Computed values

Q: What does MACE-MPA-0 (machine-learned potential) give for ordered PbS$_{0.25}$Se$_{0.5}$Te$_{0.25}$ (space group Cm, no. 8) (+0.75% biaxial strain in the (100) plane)?
A: The cell volume per atom is 31.0 Å³/atom.

Task: estimate the DFT-PBEsol result for ZnC$_{6}$ (space group P6/mmm, no. 191).
Answer: ΔH$_{f}$ 0.19 eV per atom

Q: What does revPBE give for ordered Ge$_{0.25}$Si$_{0.75}$C (space group P3m1, no. 156) (at 5 GPa)?
A: The theoretical minimum vertical band gap is 2.685 eV.

Task: estimate the DFT (r2SCAN) result for VMnLiF$_{6}$ (space group P4$_{2}$nm, no. 102) (-0.75% biaxial strain in the (110) plane).
Answer: magnetic moment 0.78 μB/atom

Q: What does DFT (r2SCAN) give for Ruddlesden-Popper Sr2TiO4 (space group I4/mmm)?
A: The unit cell dimension a is 3.894 Å, the c-axis lattice parameter is 12.61 Å, the D$_{calc}$ is 4.985 g/cm³ and the average nearest-neighbour interatomic distance is 2.113 Å.
In experiments on it, a = 3.886, c = 12.597 Å (K2NiF4 type) and the density is 4.7 g/cm³.

Task: estimate the GLLB-SC result for ordered Hg$_{0.5}$Zn$_{0.5}$S (space group P6$_{3}$mc, no. 186) (at 1.5 GPa).
Answer: hole conductivity effective mass (directional harmonic mean) 0.326 m0

Q: What does DFT (r2SCAN) give for 10H-carborundum (space group P3m1, no. 156) (-1% uniaxial strain along [1-100])?
A: The electron effective mass m* is 0.47 m0.
As measured, unstrained SiC (α, wurtzite, P63mc) has an electron mass of 0.6 m_e.

Task: estimate the SevenNet-l3i5 (machine-learned potential) result for HfCrCN (space group R3m, no. 160) (remark: not the ground state).
Answer: cell volume per atom 10.5 Å³/atom

Task: estimate the DFT-PBE result for a sheet of InGaTe2.
Answer: electron effective mass m* 0.13 m0

Q: What does SevenNet-l3i5 (machine-learned potential) give for SnTiPb$_{2}$O$_{6}$ (space group I4mm, no. 107) (+1% uniaxial strain along [100])?
A: The strain energy is 0.780 meV atom⁻¹ and the σ (uniaxial, tension positive) is 1.864 GPa.

Task: estimate the DFT-PBE result for D022 Pd$_{3}$Nb (+1.6% biaxial strain in the (100) plane).
Answer: cell volume per atom 15.8 Å³/atom
Measurements on unstrained Pd3Nb (I4/mmm) find a volume of 15.01 Å³/atom (diffraction).

Q: What does DFT-PBEsol give for MoCaO$_{3}$ (space group Cmcm, no. 63) (-4.5% biaxial strain in the (001) plane)?
A: The maximum distance from Ca to its first-shell neighbors is 2.514 Å and the lattice strain Δd/d$_{0}$ of the (001) planes is 2.206 %.

Q: What does GFN1-xTB (tight binding) give for Al$_{3}$PAs$_{2}$ (space group P3m1, no. 156)?
A: The cell volume per atom is 21.5 Å³/atom.

Q: What does SevenNet-0 (machine-learned potential) give for LaBrCl$_{2}$ (space group Pm, no. 6) (+3% uniaxial strain along [100])?
A: The cell volume per atom is 29.4 Å³/atom.

Task: estimate the DFT-PBEsol result for ordered Sn$_{0.25}$Si$_{0.75}$C (space group P3m1, no. 156) (-1.5% biaxial strain in the (0001) plane).
Answer: lattice strain Δd/d$_{0}$ of the (0001) planes 0.396 %

Q: What does DFT-PBE give for Al$_{2}$MgAs$_{2}$ (space group R$\bar{3}$m, no. 166)?
A: The K$_{0}$ is 60 GPa.

Task: estimate the DFT (LDA) result for ordered W$_{0.25}$Mo$_{0.75}$S$_{1.5}$Se$_{0.5}$ (space group Cm, no. 8) (at 3 GPa).
Answer: cell volume per atom 16.9 Å³/atom

Task: estimate the DFT-PBEsol result for Si7Ge3Sn4 (space group R3m) (at 4.5 GPa).
Answer: density of states N(E) averaged over approximately E$_{F}$ ± 0.4 eV 0.143 states/eV per atom

Task: estimate the DFT (LDA) result for HfSnO4 (space group P-3m1) (+1% biaxial strain in the (0001) plane).
Answer: strain energy 3.434 meV atom⁻¹ and mean in-plane stress (negative in compression) 4.157 GPa

Q: What does Stillinger-Weber (force field) give for ordered HgS$_{0.5}$Se$_{0.5}$ (space group P3m1, no. 156) (-3.6% biaxial strain in the (0001) plane) (remark: without LO-TO splitting)?
A: The highest phonon wavenumber at q = 0 (without LO–TO splitting) is 347 1/cm.

Q: What does HSE06+D3(BJ) give for In3Cu5O4 (space group C2) (remark: doubtful: the step to a band edge, which was taken from another method's bands, may not hold here)?
A: The theoretical bandgap is 0.42 eV.

Task: estimate the DFT-PBEsol result for KVS2 (space group R3m) (on the lattice of KVSe2).
Answer: density of states N(E) averaged over approximately E$_{F}$ ± 0.2 eV 1.036 states/eV per atom, average Fermi velocity 0.938 10⁵ m/s, spin polarisation near the Fermi level 100 % and largest single-site spin moment (m$_{max}$) 1.862 Bohr magnetons

Task: estimate the MACE-MPA-0 (machine-learned potential) result for ordered Sn$_{0.5}$Si$_{0.5}$O$_{2}$ (space group R$\bar{3}$m, no. 166) (remark: without LO-TO splitting).
Answer: highest phonon wavenumber at q = 0 (without LO–TO splitting) 1123 1/cm

Q: What does SCAN give for GaIn3N4 (space group P3m1)?
A: The theoretical bandgap is 0.22 eV.

Task: estimate the DFT-PBE result for LiCo4Ge6 (space group I-42m).
Answer: ΔH$_{f}$ -0.26 eV per atom

Task: estimate the DFT-PBE result for PtSn4 (space group P4/nbm) (remark: doubtful).
Answer: density of states N(E) averaged over approximately E$_{F}$ ± 0.2 eV 0.429 states/eV per atom

Task: estimate the DFT-PBE result for Ni$_{3}$PtSi$_{4}$ (space group Pmc2$_{1}$, no. 26) (+3% biaxial strain in the (001) plane).
Answer: density of states N(E) averaged over approximately E$_{F}$ ± 0.4 eV 0.347 states/eV per atom and mean in-plane stress (negative in compression) 5.575 GPa

Q: What does r²SCAN+D3(BJ) give for Al2PAs (space group P3m1) (+2% uniaxial strain along [0001])?
A: The average high-frequency dielectric constant is 7.744.

Q: What does DFT (r2SCAN) give for Fe$_{3}$SO$_{6}$ (space group R3, no. 146)?
A: The density of states N(E) averaged over approximately E$_{F}$ ± 0.2 eV is 0.509 states/eV per atom, the spin polarisation near the Fermi level is -91.95 % and the largest single-site spin moment (m$_{max}$) is 3.827 Bohr magnetons.

Task: estimate the PET-OMat-S (machine-learned potential) result for MoTiCrN$_{3}$ (space group P3m1, no. 156) (remark: without LO-TO splitting).
Answer: highest phonon wavenumber at q = 0 (without LO–TO splitting) 563 1/cm

Q: What does DFT (r2SCAN) give for Zn$_{3}$Ag (space group P$\bar{6}$m2, no. 187)?
A: The cell volume per atom is 15.0 Å³/atom.

Q: What does PBE+D3(BJ) give for VMnS$_{4}$ (space group P$\bar{6}$m2, no. 187)?
A: The ΔH$_{f}$ is -0.80 eV per atom.